triclinic V2Ba2O7 (#2) was studied in G0W0 with the Bethe-Salpeter equation (from r2SCAN), where its theoretical optical gap by G0W0 and the Bethe-Salpeter equation equals 3.79 eV, its energy of the lowest direct exciton by G0W0 and the Bethe-Salpeter equation equals 3.83 eV and its theoretical binding energy of the exciton that the optical gap counts equals 2.26 eV. As measured, V2Ba2O7 (P-1) has a band gap of 3.09 eV (powder, UV-visible absorption edge).
Within G0W0 with the Bethe-Salpeter equation (from r2SCAN), orthorhombic MgBa2O3 (#71) (remark: estimated for the indirect exciton, with the direct one at 3.02 eV) is found to have a theoretical optical gap by G0W0 and the Bethe-Salpeter equation of 2.81 eV.
hexagonal ZnSHBr (#186) was studied in G0W0 with the Bethe-Salpeter equation (from r2SCAN) (remark: estimated for the indirect exciton, with the direct one at 4.62 eV), where its theoretical optical gap by G0W0 and the Bethe-Salpeter equation equals 4.46 eV.
rhombohedral AlSbO3 (#160) was studied in G0W0 with the Bethe-Salpeter equation (from r2SCAN), where its theoretical optical gap by G0W0 and the Bethe-Salpeter equation equals 4.63 eV, its energy of the lowest direct exciton by G0W0 and the Bethe-Salpeter equation equals 4.63 eV and its theoretical binding energy of the exciton that the optical gap counts equals 0.25 eV.
monoclinic Be8Cd8O15Se (#5) was studied in G0W0 with the Bethe-Salpeter equation (from r2SCAN), where its theoretical optical gap by G0W0 and the Bethe-Salpeter equation equals 2.38 eV and its theoretical binding energy of the exciton that the optical gap counts equals 0.18 eV.
Within G0W0 with the Bethe-Salpeter equation (from r2SCAN), rhombohedral Ti3La4O12 (#148) is found to have a theoretical optical gap by G0W0 and the Bethe-Salpeter equation of 4.39 eV, an energy of the lowest direct exciton by G0W0 and the Bethe-Salpeter equation of 4.39 eV and a theoretical binding energy of the exciton that the optical gap counts of 0.51 eV. Experimentally, it has an optical gap of 3.9 eV (at an unstated temperature, from a diffuse-reflectance Tauc plot, on a powder).
rhombohedral SrBaO2 (#166) was studied in G0W0 with the Bethe-Salpeter equation (from r2SCAN), where its theoretical optical gap by G0W0 and the Bethe-Salpeter equation equals 4.22 eV, its energy of the lowest direct exciton by G0W0 and the Bethe-Salpeter equation equals 4.22 eV and its theoretical binding energy of the exciton that the optical gap counts equals 0.41 eV.
Within G0W0 with the Bethe-Salpeter equation (from r2SCAN), orthorhombic LiRb2PO4 (#36) is found to have a theoretical optical gap by G0W0 and the Bethe-Salpeter equation of 7.21 eV, an energy of the lowest direct exciton by G0W0 and the Bethe-Salpeter equation of 7.24 eV and a theoretical binding energy of the exciton that the optical gap counts of 0.97 eV.
Within G0W0 with the Bethe-Salpeter equation (from r2SCAN), RbHfF5 (Cmce) is found to have a theoretical optical gap by G0W0 and the Bethe-Salpeter equation of 8.79 eV, an energy of the lowest direct exciton by G0W0 and the Bethe-Salpeter equation of 8.80 eV and a theoretical binding energy of the exciton that the optical gap counts of 2.67 eV.
Within G0W0 with the Bethe-Salpeter equation (from r2SCAN), beta-HfMo2O8 (C2/c) (remark: estimated for the indirect exciton, with the direct one at 3.99 eV) is found to have a theoretical optical gap by G0W0 and the Bethe-Salpeter equation of 3.89 eV.
Within G0W0 with the Bethe-Salpeter equation (from r2SCAN), Al2ZnO4 spinel is found to have a theoretical optical gap by G0W0 and the Bethe-Salpeter equation of 6.77 eV, an energy of the lowest direct exciton by G0W0 and the Bethe-Salpeter equation of 6.78 eV and a theoretical binding energy of the exciton that the optical gap counts of 0.44 eV.
Within G0W0 with the Bethe-Salpeter equation (from r2SCAN), K2Mg2O3 (P21/c) is found to have a theoretical optical gap by G0W0 and the Bethe-Salpeter equation of 5.15 eV, an energy of the lowest direct exciton by G0W0 and the Bethe-Salpeter equation of 5.15 eV and a theoretical binding energy of the exciton that the optical gap counts of 0.66 eV.
spinel ZnGa2O4 (Fd-3m) was studied in G0W0 with the Bethe-Salpeter equation (from r2SCAN) (remark: estimated for the indirect exciton, with the direct one at 5.08 eV), where its theoretical optical gap by G0W0 and the Bethe-Salpeter equation equals 4.82 eV.
Within G0W0 with the Bethe-Salpeter equation (from r2SCAN), tetragonal ZnSr4O5 (#79) is found to have a theoretical optical gap by G0W0 and the Bethe-Salpeter equation of 4.26 eV, an energy of the lowest direct exciton by G0W0 and the Bethe-Salpeter equation of 4.31 eV and a theoretical binding energy of the exciton that the optical gap counts of 0.39 eV.
Within G0W0 with the Bethe-Salpeter equation (from r2SCAN), cubic Na3SbSe3 (#198) (remark: estimated for the indirect exciton, with the direct one at 2.87 eV) is found to have a theoretical optical gap by G0W0 and the Bethe-Salpeter equation of 2.78 eV.
Within G0W0 with the Bethe-Salpeter equation (from r2SCAN), trigonal AlGeO3 (#162) is found to have a theoretical optical gap by G0W0 and the Bethe-Salpeter equation of 5.77 eV, an energy of the lowest direct exciton by G0W0 and the Bethe-Salpeter equation of 5.77 eV and a theoretical binding energy of the exciton that the optical gap counts of 0.47 eV.
Bi2GeO5 (Cmc21) was studied in G0W0 with the Bethe-Salpeter equation (from r2SCAN), where its theoretical optical gap by G0W0 and the Bethe-Salpeter equation equals 4.03 eV, its energy of the lowest direct exciton by G0W0 and the Bethe-Salpeter equation equals 4.03 eV and its theoretical binding energy of the exciton that the optical gap counts equals 0.27 eV. When Bi2GeO5 (orthorhombic, Cmc21) is measured, the optical gap is 3.35 eV (powder, nanostructure, from absorption edge near 370 nm, nanosheet microflowers, UV-vis diffuse reflectance).
monoclinic BiLuSrBaO6 (#7) was studied in G0W0 with the Bethe-Salpeter equation (from r2SCAN) (remark: estimated for the indirect exciton, with the direct one at 3.51 eV), where its theoretical optical gap by G0W0 and the Bethe-Salpeter equation equals 3.22 eV.